Computed values

When Ba2SrTi3O9 (No. 8) (+4.5% shear strain between [001] and [100]) is calculated with optB88-vdW, the hole mass (harmonic mean over directions) is 1.341 m_e.

When Mn2HfZr2S8 (C2/m) is calculated with OFR2, the net moment is 0.76 μB per atom.

We ran AM05 on Y3PdNiCuAl3 (No. 174) (remark: doubtful: it includes the strain energy of another functional's geometry) and found that its energy of formation is -0.64 eV per atom.

We ran r²SCAN on HgPb3S3Se (R3m) and found that its mean electron mass is 0.24 electron masses.

When wurtz-stannite AgCd2GaS4 is calculated with r²SCAN, the volume is 23.5 Å³ per atom. Experimentally, AgCd2GaS4 (Pmn21) has a volume of 23.30 Å³/atom (293 K, diffraction).

When ordered CdSe0.75Te0.25 (No. 160) is calculated with GW (G0W0@r2SCAN), the calculated band gap is 1.02 eV.

When SRO (No. 11) is calculated with LDA, the lowest optical phonon at the zone centre (negative if imaginary) is 115.7 cm⁻¹.

We ran GLLB-SC on cubic barium zirconate (No. 221) (-3% biaxial strain in the (110) plane) and found that its hole mass (harmonic mean over directions) is 1.558 m_e.